Calculations on Fe2Pt3Ni3 [No. 99] (-1% biaxial strain in the (001) plane) with DFT (PBEsol) yield a V/N of 12.5 Å^3/atom. With DFT (r2SCAN), we obtain for PbBi2HfO6 [No. 155] (at 6 GPa) a V/N of 15.4 Å^3/atom. Calculations on RbAgF3 [No. 221] (started as I4/mcm) with SevenNet-0 (machine-learned potential) yield a V/N of 17.4 Å^3/atom. Measurements on RbAgF3 (I4/mcm) find a volume of 16.94 Å³/atom (diffraction). With DFT (LDA), we obtain for BiNbC2 [P63mc] (at 1 GPa) a V/N of 18.1 Å^3/atom. Calculations on CoNiAl2 [No. 63] with EAM (force field) yield a V/N of 13.2 Å^3/atom. With MACE-MPA-0 (machine-learned potential), we obtain for YScAlN3 [No. 107] a V/N of 12.0 Å^3/atom. Calculations on PdNiGe2 [No. 31] (+3% uniaxial strain along [001]) with MACE-MPA-0 (machine-learned potential) yield a V/N of 15.3 Å^3/atom. Calculations on Na2Li2OSe [No. 160] with DFT (PBEsol) yield a V/N of 16.5 Å^3/atom. Calculations on Ba2ZrTiO6 [P4/mmm] with DFT (r2SCAN) yield a V/N of 13.8 Å^3/atom. With DFT (r2SCAN), we obtain for Sc2O3 [No. 167] (-2% uniaxial strain along [1-100]) a V/N of 11.6 Å^3/atom. As measured, unstrained Sc2O3 (Ia-3) has a volume of 11.89 Å³/atom (296 K, diffraction). Calculations on Sc3AlGe [No. 221] with DFT (LDA) yield a V/N of 23.8 Å^3/atom. Calculations on ordered Mg0.5Zn0.5O [No. 115] with DFT (LDA) yield a V/N of 11.6 Å^3/atom. With CHGNet 0.3.0+D3(BJ) (machine-learned potential), we obtain for ScInAl4N6 [No. 8] (-3% biaxial strain in the (001) plane) a V/N of 11.4 Å^3/atom. Calculations on ordered Sc0.6In0.4N [No. 166] (-1.2% biaxial strain in the (0001) plane) with PET-OMAD-S (machine-learned potential) yield a V/N of 11.5 Å^3/atom. Calculations on MnCoPt3Ni3 [P4mm] with SevenNet-l3i5 (machine-learned potential) yield a V/N of 13.3 Å^3/atom. With EAM (force field), we obtain for MoCo2 [No. 227] a V/N of 13.0 Å^3/atom. With DFT (PBEsol), we obtain for GaAl3N4 [Pm] (-2% biaxial strain in the (010) plane) a V/N of 10.4 Å^3/atom. Calculations on ordered MgTe0.5S0.5 [No. 123] with DFT (PBE) yield a V/N of 22.5 Å^3/atom. With DFT (LDA), we obtain for Ti2IrPtSi4 [No. 6] (-3% biaxial strain in the (100) plane) a V/N of 13.4 Å^3/atom. Calculations on In2NP [No. 26] (-1% uniaxial strain along [100]) with SevenNet-l3i5+D3(BJ) (machine-learned potential) yield a V/N of 19.8 Å^3/atom. Calculations on Mo4InSe8 [No. 216] with PET-OMat-S (machine-learned potential) yield a V/N of 21.7 Å^3/atom. Calculations on Sm2Co12TlSn11 [No. 187] with DFT (PBE) yield a V/N of 16.9 Å^3/atom. Calculations on Ba2Bi [No. 139] with DFT (PBEsol) yield a V/N of 43.5 Å^3/atom. With SevenNet-l3i5 (machine-learned potential), we obtain for ordered Cd0.5Mg0.5S [No. 156] a V/N of 24.7 Å^3/atom. Calculations on Ga3Al3NAs5 [No. 6] (+1.2% uniaxial strain along [001]) with DFT (PBEsol) yield a V/N of 20.4 Å^3/atom. With PET-OMAD-S (machine-learned potential), we obtain for gamma-TaNO a V/N of 13.4 Å^3/atom. When it is measured, the volume is 13.51 Å³/atom (diffraction). With DFT (PBEsol), we obtain for TaNbCN [No. 156] (at 5 GPa) a V/N of 10.5 Å^3/atom. With DFT (PBE), we obtain for TiSiO4 [No. 65] a V/N of 9.4 Å^3/atom. Calculations on Zn6GaAl3O12 [No. 8] (+2% uniaxial strain along [001]) with DFT (PBE) yield a V/N of 11.1 Å^3/atom. Calculations on η2-AlCu with PET-OMat-S (machine-learned potential) yield a V/N of 14.0 Å^3/atom. In the lab, AlCu (C2/m) shows a volume of 14.03 Å³/atom (diffraction). Calculations on InGa2AlO6 [No. 146] (R3 order with 50% unlike pairs) with DFT (PBE) yield a V/N of 10.4 Å^3/atom. Calculations on vacancy-ordered double perovskite K2PtBr6 [No. 225] with DFT (PBEsol) yield a V/N of 28.7 Å^3/atom. Experiment gives K2PtBr6 (Fm-3m) a volume of 30.80 Å³/atom (diffraction).